Calculated properties

rVV10 run on Se1 Sn1 Te1 [P-3m1], ε_biax = +1.5% in the (0001) plane (remark: without LO-TO splitting) finished: top optical phonon = 143 cm⁻¹
MEAM (force field) run on B2 PdCu [Pm-3m], at 12 GPa (remark: without LO-TO splitting) finished: top optical phonon = 204 cm⁻¹
r2SCAN run on Ag2 La2 O5 [C2/m], -4.5% biaxial strain parallel to (100), zero out-of-plane strain (remark: without LO-TO splitting) finished: top optical phonon = 663 cm⁻¹
PET-OMat-S (machine-learned potential) run on C1 N5 Ti6 [P-3m1] (remark: without LO-TO splitting) finished: top optical phonon = 666 cm⁻¹
PBEsol run on Br6 Ge1 Rb1 Sb1 [P312], -1% strain applied along the [0001] axis (remark: without LO-TO splitting) finished: top optical phonon = 190 cm⁻¹
r2SCAN run on CuGaS2 [Cc] (remark: without LO-TO splitting) finished: top optical phonon = 361 cm⁻¹ [experiment: CuGaS2 (chalcopyrite, I-42d): highest zone-centre phonon 372 cm⁻¹ (Raman spectroscopy)]
HSE06+D3 run on antimonselite (diantimony triselenide), ε_biax = -1% in the (010) plane (remark: without LO-TO splitting) finished: top optical phonon = 240 cm⁻¹ [experiment: Sb2Se3 (Pnma): highest zone-centre phonon 213 cm⁻¹ (at 300 K, by Raman spectroscopy, on a single crystal)]
r2SCAN run on Cs4 P2 Zn1 [R-3m] (remark: without LO-TO splitting) finished: top optical phonon = 413 cm⁻¹
PBEsol run on Ir2 Rh1 Ta3 Zr6 [Cmmm] (remark: without LO-TO splitting) finished: top optical phonon = 217 cm⁻¹
r2SCAN run on Ag1 Cl7 Cs2 [I4/mmm], under uniaxial strain of +2.4% in the [001] direction, other dimensions fixed (remark: without LO-TO splitting) finished: top optical phonon = 354 cm⁻¹
PET-OMAD-S (machine-learned potential) run on NiBi2 [C2/m], at 0.5 GPa (remark: without LO-TO splitting) finished: top optical phonon = 208 cm⁻¹
r2SCAN+D3(BJ) run on Ag1 As1 Na2 Se4 [I-4] (remark: without LO-TO splitting) finished: top optical phonon = 284 cm⁻¹